{"compound": "tetragonal Zn₂AgPd", "space_group": "P4/mmm", "system": "(110) surface, 8.0 Å thick film", "method": "PET-MAD-S 1.6 (machine-learned potential)", "surface energy [J/m2]": 1.13}
{"compound": "orthorhombic KRbS", "space_group": "Pnma", "method": "HISS", "theoretical largest gap near EF [eV]": 3.751, "theoretical HOMO-LUMO energy gap ΔEHL [eV]": 3.751}
{"compound": "rhombohedral BiMgO₃", "space_group": "R3", "system": "Pb incorporated on the Bi sublattice (site 1 of 2), 12.5% Pb-doped", "method": "r²SCAN", "length of lattice vector a [angstrom]": 5.535, "unit-cell edge length c [angstrom]": 14.23, "mean dopant-site bond length (CN = 6) [angstrom]": 2.382, "lattice volume change on a per-atom basis [%]": -0.187}
{"compound": "perovskite TiYO₃", "method": "HSE06", "theoretical largest gap near EF [eV]": 2.878, "theoretical HOMO-LUMO energy gap ΔEHL [eV]": 2.077, "largest local spin magnetic moment μ_spin [μB]": 0.844, "experiment": "band gap = 0.6 eV (single crystal, 4 K, absorption onset), ordered moment = 0.753 μB (for Ti, the component along the 7.6 Å axis, at 2 K, by neutron diffraction, on a powder)"}
{"compound": "rhombohedral Ni₂Pt₂Fe", "space_group": "R3m", "system": "(11-20) surface, 5.3 Å thick film", "method": "PBEsol", "net magnetic moment μ [μ_B/atom]": 1.00}
{"compound": "orthorhombic ZnGeO₃", "space_group": "Pnma", "system": "Ga incorporated on the Ge sublattice, substitution level 1/8", "method": "mBEEF", "theoretical largest gap near EF [eV]": 2.726, "theoretical HOMO-LUMO energy gap ΔEHL [eV]": 0.000}
{"compound": "orthorhombic SnMg₂Cs₄Si", "space_group": "Amm2", "method": "PET-OMat-S (machine-learned potential)", "V/N [Å³/atom]": 45.8}
{"compound": "tetragonal Al₃Ni₂Pd", "space_group": "P4/mmm", "system": "(101) surface, 5.5 Å thick film", "method": "HISS", "work function φ [eV]": 4.50}
{"compound": "rhombohedral Ti₆NO", "space_group": "R-3", "system": "F incorporated on the O sublattice, substitution level 1/4", "method": "PBEsol", "N(E) within ~0.4 eV of EF [states/eV per atom]": 0.727}
{"compound": "tetragonal ordered Zr₀.₂Ti₀.₈", "space_group": "I4/m", "system": "(110) surface, 13.9 Å thick film", "method": "PET-MAD-S 1.6 (machine-learned potential)", "surface energy [J/m2]": 2.07}
{"compound": "tetragonal Al₃Pt₁₂Nb", "space_group": "P4/mmm", "system": "Si incorporated on the Al sublattice (site 2 of 2), substitution level 1/6", "method": "r2SCAN+SOC", "N(E) within ~0.4 eV of EF [states/eV per atom]": 0.434}
{"compound": "tetragonal Ni₂RhRu", "space_group": "I-4m2", "method": "mTASK", "N(E) within ~0.2 eV of EF [states/eV per atom]": 0.951, "mean carrier speed at the Fermi energy [10⁵ m/s]": 3.770}